Computed values

When spinel MgRh2O4 (Fd-3m) is calculated with PBEsol, the cell volume per atom is 11.3 Å³ per atom. Experimentally, it has a volume of 11.08 Å³/atom (diffraction).

We ran PBEsol on Al2CS (R3m) and found that its cell volume per atom is 15.3 Å³ per atom.

We ran PET-OMat-S+D3(BJ) (machine-learned potential) on Ga3As2Sb (I-4m2) and found that its cell volume per atom is 24.9 Å³ per atom.

We ran r2SCAN on ZnNa6Se3S (P6_3mc) and found that its cell volume per atom is 23.5 Å³ per atom.

We ran SevenNet-l3i5 (machine-learned potential) on AlGa4As3PSb (Cm) and found that its cell volume per atom is 24.2 Å³ per atom.

We ran PET-OMat-S (machine-learned potential) on InAu3AgY (R3m) and found that its cell volume per atom is 20.6 Å³ per atom.

We ran PBEsol on α-TeO2 and found that its cell volume per atom is 14.4 Å³ per atom. Experimentally, TeO2 (P43212) has a volume of 14.70 Å³/atom (diffraction).

We ran LDA on Al5PAs3Sb (R3m) and found that its cell volume per atom is 23.2 Å³ per atom.